{"compound": "lanthanum zinc aluminum silicide La₆Zn₄AlSi", "space_group": "I4/mmm", "method": "SevenNet-l3i5 (machine-learned potential)", "energy of formation [eV per atom]": -0.38}
{"compound": "titanium niobium carbide TiNb₂C₂", "space_group": "Immm", "method": "PBEsol", "density of states within about 0.2 eV of the Fermi level [states/eV per atom]": 0.476, "shear modulus (Hill average) [GPa]": 122.1, "Young's modulus (Hill average) [GPa]": 308.3, "Poisson's ratio (Hill average)": 0.262, "longitudinal speed of sound in a polycrystal [km/s]": 7.473, "transverse speed of sound in a polycrystal [km/s]": 4.242}
{"compound": "CaMg₂NP", "space_group": "P4/mmm", "method": "MS2", "mean electron mass [electron masses]": 0.09}
{"compound": "hafnium nickel silicide HfNi₂Si₂", "space_group": "I4/mmm", "method": "r2SCAN", "density of states within about 0.2 eV of the Fermi level [states/eV per atom]": 0.495, "Drude plasma energy (mean over directions) [eV]": 5.502, "Drude plasma energy (in the basal plane) [eV]": 4.776, "Drude plasma energy (along c) [eV]": 6.722, "resistivity times mean free path, ρλ (mean over directions) [10⁻¹⁶ Ω m²]": 9.724, "resistivity times mean free path, ρλ (in the basal plane) [10⁻¹⁶ Ω m²]": 11.91}
{"compound": "zinc nitride ZnN₆", "space_group": "C2", "system": "-1.6% biaxial strain in the (001) plane", "method": "HSE06", "computed smallest direct gap [eV]": 4.877}
{"compound": "Ca2Rh3Li", "space_group": "R-3m", "method": "r2SCAN", "net moment [μB per atom]": 0.16}
{"compound": "V2Cu3", "space_group": "I4/mmm", "system": "on the lattice of V2Co3", "method": "r2SCAN", "density of states within about 0.2 eV of the Fermi level [states/eV per atom]": 0.859}
{"compound": "Na₂ScO₆Br", "space_group": "R-3", "method": "SOGGA", "elastic Debye temperature [K]": 634.2}
{"compound": "beta-cristobalite SiO₂", "space_group": "I-42d", "system": "+4.5% biaxial strain in the (110) plane, other dimensions held", "method": "non-SCC DFTB (tight binding)", "remark": "without LO-TO splitting", "top optical phonon [cm⁻¹]": 1191, "expt.": "unstrained SiO2 (rutile (stishovite), P42/mnm): highest zone-centre phonon 967 cm⁻¹ (Raman scattering)"}
{"compound": "magnesium aluminum selenide MgAl₂Se₄", "space_group": "R-3m", "method": "r2SCAN+rVV10", "volume [Å³ per atom]": 24.0}
{"compound": "Cu₂SnGeAs₄", "space_group": "I-4", "method": "r2SCAN", "energy of formation [eV per atom]": -0.03}
{"compound": "rubidium sodium telluride RbNaTe", "space_group": "P4/nmm", "method": "evGW0@r2SCAN", "computed band gap [eV]": 3.78}